Calculated properties

With MS0, we obtain for Zr3GeO8 (space group I-42m) (+2.25% shear strain between [001] and [110]) a computed smallest direct gap of 4.808 eV.

Calculations on La4N2S3 (space group C2/c) (+3% uniaxial strain along [010], other dimensions held) with DFT-PBEsol yield a computed smallest direct gap of 1.714 eV.

Experimentally, Ba2BiNbO6 (double perovskite, R-3) has a smallest direct gap of 3.24 eV (film, UV-vis transmission and reflection). With DFT-HSE06, we obtain for Ba2BiNbO6 (space group C2/m) (+1.6% uniaxial strain along [001]) a computed smallest direct gap of 3.047 eV.

With DFT-HSE06, we obtain for Cu3PS4 (space group Pmn21) (-1.5% biaxial strain in the (010) plane, other dimensions held) a computed smallest direct gap of 2.511 eV.

With evGW0@PBEsol, we obtain for Ag2GaBS4 (space group I-4) a computed smallest direct gap of 2.778 eV.

With GW (G0W0 from HSE06), we obtain for ordered Cd0.5Zn0.5Te (space group P-4m2) a computed smallest direct gap of 2.039 eV.

Measurements on CdGa2Se4 (I-4) find a smallest direct gap of 2.41 eV (optical absorption). With r2SCAN+D3(BJ), we obtain for CdGa2Se4 (space group P-42m) a computed smallest direct gap of 1.566 eV.

Calculations on Tl2LiAgThO4 (space group Cm) with DFT-PBEsol yield a computed smallest direct gap of 1.768 eV.

Calculations on sinoite (Si2N2O) (under uniaxial strain of -1.5% in the [001] direction, other dimensions fixed) with DFT-HSE06 yield a computed smallest direct gap of 6.699 eV.

In experiments on unstrained SrAl2O4 (P21), the band gap is 6.5 eV. With DD-r2SCANH, we obtain for SrAl2O4 (space group C2) (under biaxial strain of +1.5% in the (010) plane) a computed smallest direct gap of 8.027 eV.

With HISS, we obtain for SrPbWO6 (space group P312) a computed smallest direct gap of 3.533 eV.

With HSE06+D3(BJ), we obtain for W2SnS3Se3 (space group Cm) (under biaxial strain of +1.6% in the (001) plane) a computed smallest direct gap of 0.903 eV, an energy relative to the unstrained cell of 7.010 meV/atom and a mean in-plane stress, positive in tension of 3.477 GPa.

Measurements on AgCl (Fm-3m) find a smallest direct gap of 5.15 eV. Calculations on rock-salt AgCl (space group Fm-3m) with PBEsol+D3 yield a computed smallest direct gap of 2.837 eV.

With HSEsol, we obtain for KGeAs (space group P63mc) a computed smallest direct gap of 0.822 eV.

Calculations on macedonite (PbTiO3) (under +4.5% shear between [110] and [001]) with N12-SX yield a computed smallest direct gap of 4.220 eV.

With evGW0@PBEsol, we obtain for thortveitite-type Sc2Si2O7 a computed smallest direct gap of 8.002 eV.